DFT results

Formula  Symmetry  Functional  Remark  Mean atomic volume [Å³ per atom]  experiment
RuCo2PtSi2  P4mm  MACE-MPA-0 (machine-learned potential)  -  12.1  -
GaSBr  Pmn21  r²SCAN+D3(BJ)  -  25.5  -
Mg2MnPd3  P-3m1, #164  DFT (r2SCAN)  not the ground state  15.4  -
CoNiCu2  P-6m2  MACE-MPA-0 (machine-learned potential)  -  11.4  -
Rb2AgRhCl6  P-3m1  DFT-PBEsol  -  27.3  -
MnMo2Nb8Re  C2/m, #12  DFT-PBEsol  -  16.2  -
CaP2Zr  R3m, #160  PET-OMAD-S (machine-learned potential)  -  21.0  -
AsBiGa2Sn4  I-4, #82  r²SCAN+SOC  -  31.5  -
CaLa2Zn3  P4/mmm, #123  PET-OMat-S (machine-learned potential)  -  26.3  -
Rh5Zn  P4/mmm, #123  DFT-PBEsol  -  13.4  -
AgPd  P-6m2, #187  DFT (r2SCAN)  -  16.0  -
Co3Ag2PdSb6  R-3  r²SCAN+rVV10  -  19.2  -
Hf6InPbZn4  I4/mmm, #139  hybrid DFT (HSE06)  -  19.6  -
ordered Ga0.5Al0.5Sb  I-42d, #122  hybrid DFT (HSE06)  -  29.1  -
ordered Mg0.5Hg0.25Zn0.25Se0.5S0.5  C2, #5  PET-OMat-S (machine-learned potential)  -  25.0  -
CaCu2GeSe4  I-42m  PET-MAD-S 1.6 (machine-learned potential)  -  23.9  -
AgGaP2Se6  P-31c, #163  PET-OMat-S+D3(BJ) (machine-learned potential)  -  23.1  volume 23.44 Å³/atom (diffraction)
Ag2GeS3  Cmc2_1, #36  PET-OMAD-S (machine-learned potential)  -  21.6  volume 22.06 Å³/atom (diffraction)
BiS3Sb2ScTe3  Pm, #6  r²SCAN+D3(BJ)  -  28.7  -
In2S3  Cmc2_1, #36  rVV10  -  24.7  In2S3 (R-3c): volume 21.83 Å³/atom (diffraction)
Rb6BiAsS8  P-43m  DFT-PBEsol  -  31.3  -
AgMgSn2Sr  I-4m2, #119  DFT (r2SCAN)  -  26.5  -
NiAs-type ZrTe  P63/mmc  DFT-PBEsol  -  23.1  volume 22.49 Å³/atom (diffraction)
Co3FeMn2Pt4  Amm2, #38  PET-OMat-S (machine-learned potential)  -  13.7  -